Formula & Space group & Case & Functional & Remark & Result & expt. \\
\hline
CdGaGeH & P3m1 & - & GGA-PBE & - & ρ$_{calc}$ 5.680 g/cm³; cell length a 4.006 Å; c-axis lattice parameter 5.380 Å; average distance from the Cd site to its 3 nearest neighbors 2.469 Å & - \\
Al$_{3}$GaO$_{6}$ & R3 & +2% [11$\bar{2}$0] uniaxial strain, lateral dimensions fixed & GGA-PBEsol & - & electron effective mass m* 0.36 m0 & - \\
InAl4AsSb4 & R3m & - & MACE-MPA-0 (machine-learned potential) & without LO-TO splitting & highest optical phonon frequency at Γ 312 cm⁻¹ & - \\
Cl$_{6}$K$_{2}$W & Fm$\bar{3}$m & - & GGA-PBEsol & - & ρ$_{calc}$ 3.474 g/cm³; avg. NN distance r$_{NN}$ 2.594 Å; cell length a 9.682 Å; average distance from the W site to its 6 nearest neighbors 2.357 Å & a = 9.88 Å (K2PtCl6 type) \\
zinc-blende InP & F-43m & - & GFN1-xTB (tight binding) & - & Hill-averaged shear modulus G$_{H}$ 26.05 GPa; Hill-averaged Young's modulus 69.32 GPa; total energy per atom referenced to the wurtzite (B4) structure -12.69 meV atom⁻¹ & shear modulus 36.5 GPa (zincblende, isotropic polycrystal average), Young's modulus 93.8 GPa (zincblende, isotropic polycrystal average) \\
Cd$_{3}$SeTe$_{2}$ & P3m1 & - & LDA & - & V/N 31.1 Å^3/atom & - \\
CdMgSSe & P3m1 & under biaxial strain of +2.4% in the (10$\bar{1}$0) plane, other dimensions fixed & HSE06@PBE & - & calculated E$_{g}$ 1.97 eV & - \\
HfO$_{3}$Sn & R$\bar{3}$ & (0001) in-plane biaxial strain of -4.5% & PBE0@PBE & - & calculated E$_{g}$ 3.36 eV & - \\
W2Ag & Fmmm & +0.75% uniaxial strain along [100] & EAM (force field) & - & E(ε) − E(0) 0.734 meV atom⁻¹; stress along the uniaxial loading direction (positive for tension) 1.884 GPa & - \\
MoN$_{2}$Nb & P$\bar{3}$m1 & (11$\bar{2}$0) in-plane biaxial strain of +1% & GGA-PBEsol & - & cell length a 2.885 Å; c-axis lattice parameter 5.772 Å; ρ$_{calc}$ 8.730 g/cm³; avg. NN distance r$_{NN}$ 2.188 Å; shortest center-to-vertex distance in the Mo coordination polyhedron 2.178 Å; distance from molybdenum to the furthest atom in its first coordination sphere 2.182 Å & - \\
KC & Immm & - & LDA & - & calculated lowest direct bandgap 3.355 eV & - \\
rutile HfO2 & P42/mnm & at 6 GPa & GGA-PBE & without LO-TO splitting & highest optical phonon frequency at Γ 810 cm⁻¹ & HfO2 (P21/c) at ambient pressure: highest zone-centre phonon 773 cm⁻¹ (Raman scattering) \\
Ni$_{5}$Pd$_{3}$ & I4/mmm & - & MACE-MPA-0 (machine-learned potential) & - & elastic tensor component C$_{44}$ 117.2 GPa & - \\
GeSi$_{2}$Sn & P3m1 & (0001) in-plane biaxial strain of +1.5% & PET-OMAD-S (machine-learned potential) & - & V/N 24.5 Å^3/atom & - \\
Mg$_{2}$SSe & P4/mmm & [110] axis strained uniaxially by +1.5% & GGA-PBE & - & V/N 20.1 Å^3/atom & - \\
Ba$_{2}$MnSb$_{4}$Ti & I$\bar{4}$m2 & - & GGA-PBEsol & doubtful & DOS within ~0.2 eV of E$_{F}$ 0.522 states/eV per atom; spin polarisation near the Fermi level -77.93 %; maximum atom-resolved spin moment 3.567 μ_B & - \\